Within DFT (LDA), Hf2ZrTiS8 in P2/m (+1.5% uniaxial strain along [010]) is found to have a calculated minimum direct band gap of 0.382 eV.
Within revPBE, Mg2OsH6 in Fm-3m (biaxially strained by -1.5% in the (111) plane) is found to have a calculated E_gap of 3.39 eV.
Within DFT-PBEsol, LiScO2 in P41212 is found to have an average volume per atom of 12.7 Å³ per atom.
Within DFT-PBEsol, NiZn in Pm-3m (using the AgZn cell parameters) is found to have a mean nearest-neighbor separation of 2.698 Å and a ⟨d⟩ from the Ni site to its 8 NNs of 2.698 Å.
Within PBE+D3(BJ), WMoSe3Te in P3m1 is found to have an average volume per atom of 20.8 Å³ per atom.
A two-dimensional (2D) nanosheet of Pt3TeSSe4 was studied in SCAN (remark: doubtful), where its ionization potential (IP) equals 5.86 eV.
GaAl5P6 in Cm (+3% biaxial strain in the (100) plane, other dimensions held) was studied in DFT (LDA), where its electron effective mass equals 0.36 m_0.
Ga2AlAs3 in Imm2 (+1.6% biaxial strain in (001), no Poisson relaxation) was studied in PBE+D3(BJ) (remark: without LO-TO splitting), where its highest optical phonon frequency at Γ equals 348 cm⁻¹.
Nb8C3N5 in Pmmm (biaxially strained by +1% in the (001) plane) was studied in DFT-PBE, where its d_max from Nb to its first coordination shell equals 2.279 Å and its εzz (z normal to the (001) plane) equals -1.024 %.
In the lab, LaAs (Fm-3m) shows a volume of 29.09 Å³/atom (diffraction). rocksalt LaAs in Fm-3m was studied in MACE-MPA-0 (machine-learned potential), where its average volume per atom equals 29.8 Å³ per atom.
Within DFT (r2SCAN), CdZnSeTe in R3m (biaxially strained by +2.4% in the (10-10) plane) is found to have an average volume per atom of 29.5 Å³ per atom.
Within MACE-MPA-0 (machine-learned potential), InGaAlN3 in Imm2 is found to have a GH of 79.86 GPa, a polycrystalline Young's modulus (Hill) of 204.8 GPa, a polycrystalline Poisson's ratio ν (Hill average) of 0.282, an empirically predicted hardness HV of 12.06 GPa, a polycrystalline longitudinal elastic wave velocity vl of 6.862 km/s and a transverse wave speed cT in a polycrystalline solid of 3.779 km/s.